Simulation summary

Calculations on ZrTeHBr (space group R3m) with r2SCAN+D3(BJ) (remark: without LO-TO splitting) yield a highest zone-center phonon of 1066 cm-1. With DFT-LDA, we obtain for AlSiSe (space group R-3m) (remark: without LO-TO splitting) a highest zone-center phonon of 506 cm-1. Calculations on CsNaLi2Sn2S4 (space group Cm) with MACE-MPA-0 (machine-learned potential) (remark: without LO-TO splitting) yield a highest zone-center phonon of 413 cm-1. With GGA-PBEsol, we obtain for tetragonal YC2 (space group I4/mmm) (-2% uniaxial strain along [110]) (remark: without LO-TO splitting) a highest zone-center phonon of 1643 cm-1. Calculations on CdHgSTe (space group R3m) ((10-10) plane strained biaxially by -3.6%, remaining dimensions unchanged) with Stillinger-Weber (force field) (remark: without LO-TO splitting) yield a highest zone-center phonon of 372 cm-1. With GGA-PBEsol, we obtain for YTiB4 (space group P6/mmm) (remark: without LO-TO splitting) a highest zone-center phonon of 805 cm-1. With PET-OMAD-S (machine-learned potential), we obtain for RuPt2 (space group P-3m1) (remark: without LO-TO splitting) a highest zone-center phonon of 203 cm-1. Calculations on Li2LaYSe4 (space group P2/m) with GGA-PBEsol (remark: without LO-TO splitting) yield a highest zone-center phonon of 259 cm-1. With MACE-MPA-0 (machine-learned potential), we obtain for AuInAg2 (space group P4mm) (remark: without LO-TO splitting) a highest zone-center phonon of 133 cm-1. Calculations on EuPtAgGe2 (space group I-4m2) with GGA-PBEsol (remark: not the ground state; without LO-TO splitting) yield a highest zone-center phonon of 242 cm-1. With rVV10, we obtain for NiSe2 (space group P-3m1) (remark: without LO-TO splitting) a highest zone-center phonon of 246 cm-1. With HSE06 hybrid DFT, we obtain for Sc2CrN3 (space group I4/mmm) (lattice parameters set to Sc2TiN3 values) (remark: without LO-TO splitting) a highest zone-center phonon of 656 cm-1. With HSEsol, we obtain for Ti4WRu3 (space group P4/mmm) (remark: without LO-TO splitting) a highest zone-center phonon of 395 cm-1. Calculations on In5PAs2Sb2 (space group Imm2) with PET-OMat-S (machine-learned potential) (remark: without LO-TO splitting) yield a highest zone-center phonon of 287 cm-1. With r2SCAN meta-GGA, we obtain for In2NP (space group P3m1) (remark: without LO-TO splitting) a highest zone-center phonon of 540 cm-1. With PET-OMAD-S (machine-learned potential), we obtain for Ga2AsSb (space group P3m1) (remark: without LO-TO splitting) a highest zone-center phonon of 238 cm-1. Calculations on MgHgS2 (space group R-3m) with SevenNet-0 (machine-learned potential) (remark: without LO-TO splitting) yield a highest zone-center phonon of 385 cm-1. Calculations on Ba4As2HBr (space group R-3m) (-1.5% (0001) biaxial strain) with r2SCAN meta-GGA (remark: without LO-TO splitting) yield a highest zone-center phonon of 600 cm-1. Calculations on Cs2TlCl3 (space group Immm) ((001) plane strained biaxially by +1.5%, remaining dimensions unchanged) with PET-OMAD-S+D3(BJ) (machine-learned potential) (remark: without LO-TO splitting) yield a highest zone-center phonon of 131 cm-1. With r2SCAN meta-GGA, we obtain for CsLiZnSe2 (space group I-4m2) (lattice parameters set to CsLiZnS2 values) (remark: without LO-TO splitting) a highest zone-center phonon of 412 cm-1. Calculations on CdSnSSe (space group R-3m) with PET-MAD-S 1.6 (machine-learned potential) (remark: without LO-TO splitting) yield a highest zone-center phonon of 237 cm-1. With r2SCAN meta-GGA, we obtain for MgZnCdHgSe4 (space group I-4) (remark: without LO-TO splitting) a highest zone-center phonon of 275 cm-1. With GGA-PBEsol, we obtain for c-Zr3N4 (-0.5% (110) biaxial strain) (remark: without LO-TO splitting) a highest zone-center phonon of 656 cm-1. Calculations on SrZn2O3 (space group Immm) with r2SCAN meta-GGA (remark: without LO-TO splitting) yield a highest zone-center phonon of 586 cm-1. Calculations on LaYAgAl (space group P4mm) with PET-MAD-S 1.6 (machine-learned potential) (remark: without LO-TO splitting) yield a highest zone-center phonon of 227 cm-1. With SevenNet-0+D3(BJ) (machine-learned potential), we obtain for Ga4Se3S (space group P63mc) (+1.2% (0001) biaxial strain) (remark: without LO-TO splitting) a highest zone-center phonon of 287 cm-1. In experiments on unstrained Ga4Se3S (alloy, P-6m2), the highest zone-centre phonon is 324.9 cm⁻¹ (300 K, Raman scattering). Calculations on CsMgP (space group P4/nmm) with GGA-PBEsol (remark: without LO-TO splitting) yield a highest zone-center phonon of 329 cm-1. With r2SCAN meta-GGA, we obtain for SrPt2Hg3 (space group P6/mmm) (sheared by +3.38% between the [0001] and [11-20] axes) (remark: without LO-TO splitting) a highest zone-center phonon of 170 cm-1. With r2SCAN meta-GGA, we obtain for Li2Hg2PSb (space group R3m) (uniaxial strain ∥ [1-100]: -0.5%) (remark: without LO-TO splitting) a highest zone-center phonon of 294 cm-1. Calculations on AuAsCO (space group P21/m) with DFT-LDA (remark: without LO-TO splitting) yield a highest zone-center phonon of 1909 cm-1. Calculations on delafossite LaCuO2 (-2.4% (0001) biaxial strain) with PBEsol+U (remark: without LO-TO splitting) yield a highest zone-center phonon of 641 cm-1. As measured, unstrained LaCuO2 (3-layer polytype, R-3m) has a highest zone-centre phonon of 652 cm⁻¹ (powder, Raman). With r2SCAN meta-GGA, we obtain for SrPt2Au3 (space group P6/mmm) (remark: without LO-TO splitting) a highest zone-center phonon of 190 cm-1.